Task: estimate the DFT-HSE06 result for tetragonal Hf4ZrN4 (I4/m, No. 87) (ε_biax = -0.5% in the (001) plane).
Answer: volume per atom 12.8 Å³/atom

Q: What does HSE06+BSE give for trigonal BaCa2MgSnSiO8 (P3, No. 143)?
A: The exciton binding energy (lowest direct state) is 0.851 eV, the E_X (lowest bright state) is 4.176 eV and the BSE refractive index at 589 nm is 1.951.

Q: What does PBEsol+DMFT give for D019 Ti3Sn (P63/mmc, No. 194)?
A: The largest lasting magnetic moment of any d shell in the paramagnetic regime is 0.240 μ_B, the max. instantaneous d moment is 1.689 μ_B and the QP mass enhancement is 1.285.

In the lab, unstrained PdSn3 (Cmce) shows a volume of 22.45 Å³/atom (diffraction).
Q: What does DFT-r2SCAN give for orthorhombic PdSn3 (Pmmn, No. 59) (ε_biax = +0.5% in the (001) plane)?
A: The volume per atom is 23.5 Å³/atom.

Task: estimate the DFT-PBEsol result for tetragonal Ta7Co (I4/mmm, No. 139).
Answer: second-order elastic constant C13 167.8 GPa, second-order elastic constant C33 291.8 GPa, second-order elastic constant C44 79.15 GPa, largest local magnetic moment (spin contribution) 0.536 μ_B, VRH Poisson's ratio 0.342 and longitudinal sound velocity v_l (polycrystalline) 4.352 km/s

Task: estimate the WC result for tetragonal LaCuSb2O7Cl (P4/mmm, No. 123).
Answer: magnetic moment per atom 0.08 μ_B/atom

Q: What does HSE06+D3(BJ) give for trigonal HfZrTaTe6 (P3m1, No. 156) (remark: doubtful: it includes the strain energy of another functional's geometry)?
A: The formation energy is -0.76 eV per atom.

Task: estimate the WC result for C14 TaCo2 (ε_biax = +1% in the (0001) plane).
Answer: DOS within ~0.4 eV of E_F 1.450 states/eV per atom

In the lab, C2N2Se3 (Pnma) at ambient pressure shows a volume of 21.99 Å³/atom (diffraction).
Task: estimate the r²SCAN+D4 result for orthorhombic C2N2Se3 (Pnma, No. 62) (at p = 3 GPa).
Answer: volume per atom 18.3 Å³/atom

Task: estimate the PET-OMat-S (machine-learned potential) result for trigonal Cr6O (P-31m, No. 162).
Answer: volume per atom 17.9 Å³/atom

Task: estimate the AM05 result for orthorhombic Cu2CoGaSe4 (Fmm2, No. 42) (120-degree spiral spin configuration).
Answer: magnetic moment per atom 0.00 μ_B/atom

Task: estimate the DFT-HSE06 result for InSnBi (I4mm).
Answer: DOS within ~0.2 eV of E_F 0.462 states/eV per atom and Fermi-surface average of v_F 11.85 10⁵ m/s

Q: What does DFT-PBEsol give for tetragonal Al4Bi3Sb (I4mm, No. 107)?
A: The bulk modulus is 28 GPa.

Q: What does DFT-r2SCAN give for orthorhombic In3AlN2Sb2 (Amm2, No. 38)?
A: The formation energy is 0.07 eV per atom.

Measurements on unstrained Se (gray, P3121) find a density of 4.809 g/cm³ (298 K).
Q: What does rev-vdW-DF2 give for orthorhombic selenium (C2221, No. 20) ([100] axis strained uniaxially by +1%)?
A: The lattice constant a is 5.438 Å, the lattice parameter b is 8.858 Å, the c is 4.737 Å, the calculated density is 4.598 g cm⁻³, the mean nearest-neighbor separation is 2.304 Å and the shortest Se–neighbor distance in the first coordination shell is 2.304 Å.

Q: What does GW (G0W0 from r²SCAN) give for In2Al3PAs4 (Imm2)?
A: The calculated lowest direct bandgap is 1.972 eV.